DFT results

- TaGe2 (P6222): PET-OMat-S (machine-learned potential) volume 16.5 Å³ per atom [lab value: volume = 15.79 Å³/atom (diffraction)]
- Ba$_2$PbSnF$_8$ (P4mm, tetragonal): SevenNet-l3i5+D3(BJ) (machine-learned potential) volume 17.8 Å³ per atom